DFT results

Calculations on MoW3 (No. 10) (-2.4% equibiaxial strain in (100), other strain components zero) with AM05 yield a density of states N(E) averaged over approximately EF ± 0.2 eV of 0.478 states/eV per atom and a ⟨vF⟩ of 7.684 10⁵ m/s.
Calculations on TiSiO4 (No. 3) ((001)-plane biaxial strain: +2.4%) with rigid-ion Morse (force field) yield an E_strained − E_unstrained of 2.233 meV per atom and a mean biaxial stress (tension positive) of 0.978 GPa.
Calculations on PbTiCSn (No. 25) with PBE+D3(BJ) (remark: doubtful) yield a ⟨vF⟩ of 3.897 10⁵ m/s.
Calculations on alpha-Sn (No. 227) with r2SCAN meta-GGA yield an average volume per atom of 35.4 Å³/atom. Experimentally, it has a volume of 34.19 Å³/atom (diffraction).